Computed values

Calculations on RbHgZnF₆ (F4̄3m, #216) with DFT-r2SCAN yield a density of 5.32 g/cm³, an energy above competing phases of 40 meV/atom, a cohesive energy of 2.99 eV/atom and a states at Fermi level of 0.28 per eV per atom.
With GW (G0W0 from r2SCAN), we obtain for B3 magnesium sulfide (start: r²SCAN) a computed band gap of 5.55 eV.
As measured, Al0.5Ga0.5As (alloy, F-43m) has a thermal conductivity of 11 W/(m K) (alloy). With Boltzmann equation in r2SCAN, we obtain for CuPt-ordered GaAlAs2 (R3m) (temperature: 300) a mean lattice thermal conductivity in r2SCAN at 300 K of 42.8 W/(m K), a lattice thermal conductivity in its worst direction at 300 K by the Boltzmann equation in r2SCAN of 38.16 W/(m K), a ratio of the best direction's lattice thermal conductivity to the worst's at 300 K by the Boltzmann equation in r2SCAN of 1.18, a mean width of the phonons, as a share of their frequency, at 300 K by the Boltzmann equation in r2SCAN of 0.32 % and a share of the lattice thermal conductivity that is tunnelling between modes at 300 K by the Boltzmann equation in r2SCAN of 0.14 %.
With DFT-r2SCAN, we obtain for the (012) PtGa surface (Pnma, #62) a surface energy of 1.28 J/m².
With DFT-r2SCAN, we obtain for La₂NiTiO₆ (P1̄, #2) a bulk modulus of 164 GPa.
With DFT-r2SCAN, we obtain for KAu5Ga8 (P-3m1) a bulk modulus of 56 GPa.
Calculations on Cu3Au3Nb2Se8 (R3m) with DFT-HSE06 yield a net magnetic moment of 0.00 μB per atom.
Calculations on KNaTaWO6 (P4/mmm) with DFT-r2SCAN yield a volume of 12.2 Å³ per atom.
With DFT-r2SCAN, we obtain for half-Heusler MnNiAs a density of 7.10 g/cm³, an energy above competing phases of -11 meV/atom, a cohesive energy of 4.00 eV/atom and a states at Fermi level of 0.29 per eV per atom.
Calculations on Ba₃Nb₅O₁₄N (Cm, #8) with r2SCANh yield a formation energy of -2.98 eV per atom.
With DFT-r2SCAN, we obtain for TiVC₂ (I4₁/amd, #141) (spin-orbit: if heavy) a logarithmic mean energy of the phonons that couple in r2SCAN, with any correction for spin-orbit coupling of 33.0 meV, a London penetration depth without defects in r2SCAN, with any correction for spin-orbit coupling of 52 nm, a coherence length without defects in r2SCAN, with any correction for spin-orbit coupling of 108 nm, a spread of the superconducting gap over the Fermi surface in r2SCAN, with any correction for spin-orbit coupling of 45 % and a product of λ and the phonons' mean square energy in r2SCAN, with any correction for spin-orbit coupling of 1091 meV².
Calculations on Rb2SnSiTe4 (P21/c) with r2SCAN+rVV10 yield a formation energy of -0.67 eV per atom.
Calculations on chalcopyrite zinc germanium phosphide with DD-r2SCANH with spin-orbit coupling yield an excess of the least direct gap over the band gap by DD-r2SCANH of 0.18 eV.
Calculations on Sr₈LaHf₃V₆O₂₇ (P3̄1m, #162) with DFT-r2SCAN (remark: the magnetic order is undecided) yield a largest atomic moment of 0.91 μB, a magnetisation of 0.00 T, a size of the spin polarisation at Fermi level of 0.00 % and a lead of parallel spins over the best other order of -3 meV per magnetic atom.
Calculations on Cs₂LiPO₄ (Cmc2₁, #36) with DFT-r2SCAN (remark: without LO-TO splitting) yield a highest zone-center phonon frequency of 1050 cm⁻¹.
Calculations on Cu₅Si₃ (Pbam, #55) with a learned potential yield a height above the crystal of the lowest other structure that a search finds, as a learned potential, and not DFT, relaxes both of -14 meV per atom.
With r2SCAN+rVV10, we obtain for the (001) Al₆Sb₄Te₃ surface (Imm2, #44) (remark: may be polar) a surface energy of 0.42 J/m².
Calculations on Na₈Pd₄TeS₇ (Cm, #8) with rev-vdW-DF2 yield a volume of 21.4 Å³ per atom.
Calculations on BPH4 (P212121) with DFT-HSE06 yield a computed least direct gap of 6.38 eV.
With DFT-r2SCAN, we obtain for IrSi₃As₃ (P1, #1) a net magnetic moment of 0.00 μB per atom.
With r2SCAN+rVV10, we obtain for Ba₄GeSb₄ (P4̄3n, #218) a density of 5.18 g/cm³, an energy above competing phases of 6 meV/atom and a cohesive energy of 3.77 eV/atom.
Calculations on the (111) LiCd₃ surface (Pm3̄m, #221) with DFT (LDA) yield a work function of 4.32 eV.
With r2SCAN+U, we obtain for NaCr(SeO3)2 (P3) a density of 3.94 g/cm³ and an energy above competing phases of 67 meV/atom.
Calculations on PbHf(BO₃)₂ (R3̄, #148) (temperature: 300) with DFT-r2SCAN yield a lattice thermal conductivity in r2SCAN at 300 K in the best direction of 2.84 W/(m K), a mean lattice thermal conductivity with one isotope of each element at 300 K by the Boltzmann equation in r2SCAN of 2.58 W/(m K), a share of the heat-carrying phonons' scattering that is by four-phonon collisions at 300 K by the Boltzmann equation in r2SCAN of 16.6 %, a free path beyond which half of the heat is carried at 300 K by the Boltzmann equation in r2SCAN of 5.7 nm, a lattice thermal conductivity along a at 300 K by the Boltzmann equation in r2SCAN of 2.84 W/(m K) and a lattice thermal conductivity along b at 300 K by the Boltzmann equation in r2SCAN of 2.84 W/(m K).
In the lab, Cu2CdSiS4 (Pmn21) shows a volume of 19.24 Å³/atom (diffraction). Calculations on Cu₂CdSiS₄ (Pmc2₁, #26) with DFT-HSE06 yield a volume of 19.5 Å³ per atom.
With DFT-r2SCAN, we obtain for the (011̄1) Pt₂AlO₂ surface (P3̄m1, #164) a surface energy of 1.35 J/m².
With r2SCAN0, we obtain for K2PbF6 (P-3m1) a net magnetic moment of 0.00 μB per atom.
With r2SCAN+U, we obtain for Ac2CuO4 (I4/mmm) a density of 9.44 g/cm³ and an energy above competing phases of -22 meV/atom.
Calculations on Sb₂O₂ClF (P1̄, #2) with rev-vdW-DF2 yield a net magnetic moment of 0.00 μB per atom.
Measurements on SnS (Pnma) find a thermal conductivity of 1.23 W/(m K) (polycrystal, 295 K, less the electrons' part, laser flash). With Boltzmann equation in r2SCAN+rVV10, we obtain for α-tin monosulfide (Pnma, #62) (temperature: 300) a mean lattice thermal conductivity at 300 K by the Boltzmann equation in r2SCAN of 2.47 W/(m K), a lattice thermal conductivity in its worst direction at 300 K by the Boltzmann equation in r2SCAN of 1.43 W/(m K), a ratio of the best direction's lattice thermal conductivity to the worst's at 300 K by the Boltzmann equation in r2SCAN of 2.93, a mean width of the phonons, as a share of their frequency, at 300 K by the Boltzmann equation in r2SCAN of 2.20 % and a share of the lattice thermal conductivity that is tunnelling between modes at 300 K by the Boltzmann equation in r2SCAN of 4.52 %.
Calculations on VCoAs (F4̄3m, #216) with DFT-r2SCAN yield a largest atomic moment of 1.28 μB, a magnetisation of 0.28 T and a size of the spin polarisation at Fermi level of 100 %.
With r2SCAN+rVV10, we obtain for NaLi₃Ag₂Sb₂ (P4̄m2, #115) a density of 5.56 g/cm³, an energy above competing phases of 14 meV/atom and a cohesive energy of 2.70 eV/atom.